- Pt3Cd2 in #83: r²SCAN phonon-limited resistivity at 300 K along the most conductive direction (r2SCAN) 10.80 μΩ·cm, resistivity anisotropy ρ_max/ρ_min (r2SCAN) 1.26, phonon contribution to the resistivity at 77 K (Ziman formula, r2SCAN meta-GGA) 2.61 μΩ·cm, temperature coefficient of the phonon-limited resistivity at 300 K in r2SCAN 0.344 % per K, electron transport lifetime τtr at 300 K (Drude model, r2SCAN) 19.7 fs, intraband plasma energy at the r2SCAN level 4.45 eV
- CrMnB2 in #38: r²SCAN largest atom-resolved magnetic moment 2.35 Bohr magnetons, saturation magnetization 0.00 T, magnitude of the spin polarisation P at the Fermi energy 0.00 %, energy change from FM to the most stable non-FM ordering -28 meV per magnetic atom
- half-Heusler LiBeAs, (210) face: r²SCAN surface energy per unit area 0.74 J/m^2
- natisite-type Na2TiGeO5, temperature: 300, mass of: Na, mass: 5.8: Boltzmann equation in r2SCAN, with Na's mass set to 5.8 mean phonon Γ/ω at 300 K (r2SCAN BTE, atomic mass of one species altered) 14.17 %
- SiTeS in #14: HSE06+D3 average volume per atom 27.1 Å³ per atom
- 1T-HfS2 in #164: Boltzmann equation in r2SCAN+rVV10 fraction of the phonon thermal conductivity carried by interband tunneling at 300 K (r2SCAN BTE) 1.00 %, smallest principal value of the lattice thermal conductivity tensor at 300 K from the Boltzmann transport equation with r²SCAN 2.96 W/m-K, mean relative phonon linewidth at 300 K (BTE, r2SCAN) 2.80 %, orientation-averaged phonon thermal conductivity at 300 K from r²SCAN Boltzmann transport calculations 13.62 W/m-K
- CuZn2AlSe4 in #121: r2SCAN+rVV10 calculated density 5.09 g/cm³, formation energy with respect to competing phases 0 meV atom⁻¹, cohesive energy (E_coh) 3.54 eV atom⁻¹
- D03 TaW3: r²SCAN K0 292 GPa
- Ba2PCl in #166: r²SCAN calculated density 3.98 g/cm³, formation energy with respect to competing phases -53 meV atom⁻¹, cohesive energy (E_coh) 4.15 eV atom⁻¹; vs experiment: density = 4.01 g/cm³ (anti-α-NaFeO2 type)
- ZnBe2S3 in #43: r²SCAN r2SCAN BTE mean free path Λ50 at 50% thermal conductivity accumulation at 300 K 346.4 nm, isotopically pure average lattice thermal conductivity at 300 K (r2SCAN, BTE) 20.51 W/m-K, four-phonon scattering rate of heat-carrying phonons normalized to their total rate at 300 K (Boltzmann equation, r2SCAN functional) 4.6 %
- RbInTe2 in #140: HSE lattice thermal conductivity along the most conductive direction at 300 K from the Boltzmann transport equation with HSE06 1.87 W/m-K
- ErMnNi4 in #216: r²SCAN intermediate-to-maximum principal plasma frequency ratio 1, solar absorptance of a flat surface 35 %, daylight transmittance at a film thickness of 10 nm 24 %, −ε1/ε2 at 800 nm 0.162, spectral reflectance at 800 nm 66 %, ΔR between polarizations at 800 nm 0 points
- PdPt4 in #71: GGA-PBEsol average volume per atom 14.9 Å³ per atom
- Ca3ZnO in Imma: r²SCAN calculated density 3.03 g/cm³, formation energy with respect to competing phases 51 meV atom⁻¹, cohesive energy (E_coh) 3.45 eV atom⁻¹, N(EF) 0.54 per eV per atom
- ZrO2 in #29: r²SCAN lattice contribution to the thermal conductivity at 300 K, maximized over direction (Boltzmann equation, r2SCAN functional) 9.73 W/m-K
- NaInSe2 in #166, (21-34) face: r²SCAN surface energy per unit area 0.37 J/m^2
- Ba3Sr4O7 in #166: r²SCAN heat of formation -2.86 eV atom⁻¹
- K2Sc3Te6 in #12: r2SCAN+rVV10 calculated density 4.37 g/cm³, formation energy with respect to competing phases 32 meV atom⁻¹, cohesive energy (E_coh) 4.04 eV atom⁻¹, N(EF) 0.18 per eV per atom
- half-Heusler MgCuBi: r²SCAN average volume per atom 21.4 Å³ per atom
- YSn2 in Cmcm: r²SCAN shear modulus G 41 GPa, Young modulus 100 GPa
- ahrensite (Fe2SiO4): r2SCAN+U largest atom-resolved magnetic moment 3.50 Bohr magnetons, saturation magnetization 0.00 T, energy change from FM to the most stable non-FM ordering -6 meV per magnetic atom; vs experiment: Fe2SiO4 (Pnma): ordered moment = 4.4 μB (single crystal, for Fe, single-crystal neutron diffraction)
- TaVW in #74: r2SCAN+rVV10 calculated band gap 0.00 eV
- CrNiAs2 in P-3m1: r²SCAN shear modulus G 58 GPa, Young modulus 148 GPa
- LiSiB in #186: DD-RSH-CAM calculated lowest direct band-to-band transition energy minus band gap in DD-RSH-CAM 0.81 eV